Computed values

Crystal  Symmetry  Case  Functional  Remark  Result  expt.
PtNi2Ge4  R-3m  (0001) surface, 16.9 Å film  r2SCAN-L  -  density of states within about 0.2 eV of the Fermi level 0.360 states/eV per atom  -
(010) monoclinic FeCr$_2$Se$_4$ surface  C2/m  5.4 Å thick layer  DFT (PBEsol)  doubtful  surface energy 0.60 J/m2  -
orthorhombic MnAl$_6$  -  palladium on the manganese site (Pd$_{\mathrm{Mn}}$), site fraction 1/6  MGGAC  -  density of states within about 0.4 eV of the Fermi level 0.256 states/eV per atom  -
(100) tetragonal CaCu$_2$GeSe$_4$ surface  I$\bar{4}$2m  15.2 Å thick layer  DFT (PBEsol)  -  electron affinity 4.07 eV  -
(001) orthorhombic BaAg$_2$HfSe$_4$ surface  I222  8.5 Å thick layer  optB88-vdW  doubtful: it includes the strain energy of another functional's geometry  surface energy 0.38 J/m2  -
(100) monoclinic LaHfNbN$_3$ surface  P2$_1$/m  11.1 Å thick layer  DFT (r2SCAN)  -  work function 2.96 eV  -
Mo3Al8  C2/m  Sn substituting for Al (site 2 of 4), 1 in 24  SevenNet-0 (machine-learned potential)  -  substitution energy 0.73 eV  -
(110) tetragonal YZrZn$_2$ surface  P4/mmm  9.6 Å thick layer  DFT (LDA)  doubtful: it includes the strain energy of another functional's geometry  surface energy 1.43 J/m2  -
double perovskite La$_2$MnNiO$_6$  P2$_1$/c  -  DFT (r2SCAN)  -  net moment 0.50 μB/atom  saturation moment per atom 0.425 μB (B-site ordered monoclinic double perovskite, ceramic, 10 K, SQUID-VSM magnetometry)
orthorhombic Y$_2$AuIn$_8$  Cmmm  -  DFT (PBEsol)  -  lattice constant a 6.630 Å; lattice constant b 6.642 Å; lattice constant c 11.87 Å  -
(111) cubic CaTl$_3$ surface  Pm$\bar{3}$m  5.5 Å thick layer  r2SCAN+SOC  doubtful  density of states within about 0.2 eV of the Fermi level 0.514 states/eV per atom  -
MoW3ReS9Te  Cm  -  r2SCAN+D3(BJ)  -  volume 18.9 Å³/atom  -
(010) monoclinic Rb$_3$LaCl$_6$ surface  C2/m  16.0 Å thick layer  hybrid DFT (HSE06)  -  calculated band gap 6.06 eV  -
Sn3Te  P4/mmm  I substituting for Te, 1 in 8  r2SCAN+D3(BJ)  -  substitution energy 0.25 eV  -
(001) tetragonal Ba$_2$CoN$_2$ surface  I4/mmm  6.3 Å thick layer  DFT (r2SCAN)  -  largest spin moment on one atom 2.144 μB  -
(100) monoclinic CoNi$_2$Al$_4$ surface  C2/m  13.1 Å thick layer  DFT (r2SCAN)  -  mean distance to the nearest neighbour 2.406 Å; distance between the film's outermost nuclei 12.14 Å; shortest distance between two atoms 2.362 Å  -
cubic BaSrNiMoO$_6$  F$\bar{4}$3m  -  DFT (PBEsol)  -  largest spin moment on one atom 1.560 μB  -
(110) tetragonal ZrPdIn$_2$ surface  P4/mmm  6.8 Å thick layer  HISS  -  calculated band gap 0.00 eV  -
(110) tetragonal Sc$_4$PdIn$_3$ surface  P4/mmm  11.6 Å thick layer  HSEsol  doubtful: it includes the strain energy of another functional's geometry  surface energy 1.20 J/m2  -
NiAl5  -  (110) film, about 8 Å thick  DFT (PBEsol)  -  density of states within about 0.2 eV of the Fermi level 0.454 states/eV per atom  -
(11$\bar{2}$0) trigonal WTiSiC$_3$ surface  P3m1  6.3 Å thick layer  r2SCAN+SOC  -  work function 4.06 eV  -
monoclinic LaBiO$_4$  C2/c  -  DFT (LDA)  doubtful: it includes the strain energy of another functional's geometry  energy of formation -2.31 eV/atom  -
ZnSe  Pmmn  (100) surface, 6.0 Å film  HSE03  -  ionization energy 6.36 eV  ZnSe (phase not stated): ionisation energy 6.82 eV (photothreshold)
Ba2Bi2S5  C2/m  (110) surface, 9.7 Å film  vdW-DF-cx  -  ionization energy 3.95 eV  -